Task: estimate the GFN1-xTB (tight binding) result for SnSi₅C₄Ge₂ (P3m1, trigonal) (-1% strain applied along the [11̄00] axis).
Answer: D(E) averaged from about 0.4 eV below to about 0.4 eV above EF 0.158 states/eV per atom

Task: estimate the RPBE result for Pt2NiAg2Cu7 (Pmm2) (-1% biaxial strain in the (001) plane).
Answer: D(E) averaged from about 0.4 eV below to about 0.4 eV above EF 0.450 states/eV per atom

Q: What does r2SCAN meta-GGA give for La₂Zn₁₇ (R3̄m, rhombohedral)?
A: The D(E) averaged from about 0.4 eV below to about 0.4 eV above EF is 0.248 states/eV per atom.

Task: estimate the GGA-PBE result for RuIrCu₆Al₈ (Cmmm, orthorhombic).
Answer: D(E) averaged from about 0.4 eV below to about 0.4 eV above EF 0.296 states/eV per atom

Q: What does GGA-PBE give for ScHf₃Al₁₂ (P4mm, tetragonal)?
A: The D(E) averaged from about 0.4 eV below to about 0.4 eV above EF is 0.293 states/eV per atom.

Task: estimate the r2SCAN meta-GGA result for NbTiSi4 (C2/m) (+1.5% biaxial strain in the (001) plane).
Answer: D(E) averaged from about 0.4 eV below to about 0.4 eV above EF 0.391 states/eV per atom, E(ε) − E(0) 4.837 meV atom⁻¹ and average in-plane stress (σxx + σyy)/2 (tensile > 0) 3.586 GPa

Q: What does revTPSS give for PdCl₂ (Pnnm, orthorhombic) (fixed CrCl₂ cell)?
A: The D(E) averaged from about 0.4 eV below to about 0.4 eV above EF is 0.457 states/eV per atom.

Q: What does GGA-PBEsol give for Mn2PCl (Cm) (+1.2% biaxial strain in the (001) plane)?
A: The D(E) averaged from about 0.4 eV below to about 0.4 eV above EF is 0.662 states/eV per atom, the largest single-site spin moment (m_max) is 3.245 μ_B, the E(ε) − E(0) is 1.860 meV atom⁻¹ and the average in-plane stress (σxx + σyy)/2 (tensile > 0) is 1.594 GPa.

Task: estimate the GGA-PBEsol result for W₃SnS₇Se (P3m1, trigonal) (fixed W₃VS₇Se cell).
Answer: D(E) averaged from about 0.4 eV below to about 0.4 eV above EF 0.133 states/eV per atom

Q: What does DFT-LDA give for VMo₃C₂ (Pc, monoclinic)?
A: The D(E) averaged from about 0.4 eV below to about 0.4 eV above EF is 0.575 states/eV per atom.

Task: estimate the vdW-DF2 result for WTiO₄ (Pmmm, orthorhombic) (biaxial ε∥ = +3%, (100) plane).
Answer: D(E) averaged from about 0.4 eV below to about 0.4 eV above EF 0.487 states/eV per atom, E(ε) − E(0) 21.59 meV atom⁻¹ and average in-plane stress (σxx + σyy)/2 (tensile > 0) 10.03 GPa

Task: estimate the r2SCAN meta-GGA result for CrNb₃S₆ (P6₃22, hexagonal).
Answer: D(E) averaged from about 0.4 eV below to about 0.4 eV above EF 0.156 states/eV per atom, degree of spin polarisation around EF 76.77 % and largest single-site spin moment (m_max) 2.663 μ_B

Q: What does PW91 give for Sr₂Ag₅Zn₅ (P6mm, hexagonal) (biaxial ε∥ = +1%, (0001) plane) (remark: doubtful)?
A: The D(E) averaged from about 0.4 eV below to about 0.4 eV above EF is 0.468 states/eV per atom.

Task: estimate the RPBE result for Ta5TiC3Si3 (Cm) (-0.75% biaxial strain in the (001) plane).
Answer: D(E) averaged from about 0.4 eV below to about 0.4 eV above EF 0.417 states/eV per atom

Q: What does DFT-LDA give for HfNb₅N₆ (C2/m, monoclinic)?
A: The D(E) averaged from about 0.4 eV below to about 0.4 eV above EF is 0.351 states/eV per atom.

Task: estimate the AM05 result for TaVN₂ (P6̄, hexagonal).
Answer: D(E) averaged from about 0.4 eV below to about 0.4 eV above EF 0.243 states/eV per atom

Q: What does PBE+D3(BJ) give for WTi₂ReS₈ (P6̄m2, hexagonal) (remark: doubtful: the average over energy may be far from the value at the Fermi level itself, and can even change the other way)?
A: The D(E) averaged from about 0.4 eV below to about 0.4 eV above EF is 0.368 states/eV per atom and the degree of spin polarisation around EF is 12.37 %.

Q: What does GGA-PBEsol give for Cu₈SeS₄Te₃ (Cmm2, orthorhombic)?
A: The D(E) averaged from about 0.4 eV below to about 0.4 eV above EF is 0.562 states/eV per atom.

Task: estimate the r2SCAN meta-GGA result for Re₄STe₇ (Cm, monoclinic).
Answer: D(E) averaged from about 0.4 eV below to about 0.4 eV above EF 0.308 states/eV per atom

Q: What does GGA-PBEsol give for Cr2Te3 (P-31c) (+2% biaxial strain in the (0001) plane) (remark: doubtful: the average over energy may be far from the value at the Fermi level itself, and can even change the other way)?
A: The D(E) averaged from about 0.4 eV below to about 0.4 eV above EF is 0.405 states/eV per atom.

Task: estimate the SCAN result for C14 TiFe₂ (remark: doubtful).
Answer: D(E) averaged from about 0.4 eV below to about 0.4 eV above EF 0.682 states/eV per atom, degree of spin polarisation around EF -19.64 % and largest single-site spin moment (m_max) 2.365 μ_B
In the lab, it shows an ordered moment of 1.4 μB (for Fe, the largest, on the 6h site, at 4 K).

Task: estimate the r2SCAN meta-GGA result for Si₈C₅Ge₃ (Pm, monoclinic) (external pressure of 20 GPa).
Answer: D(E) averaged from about 0.4 eV below to about 0.4 eV above EF 0.158 states/eV per atom

Q: What does GGA-PBE give for Co₃NiSi₈ (Pmmm, orthorhombic) (remark: doubtful: the average over energy may be far from the value at the Fermi level itself, and can even change the other way)?
A: The D(E) averaged from about 0.4 eV below to about 0.4 eV above EF is 0.264 states/eV per atom.

Task: estimate the DFT-LDA result for white tin (Sn).
Answer: D(E) averaged from about 0.4 eV below to about 0.4 eV above EF 0.457 states/eV per atom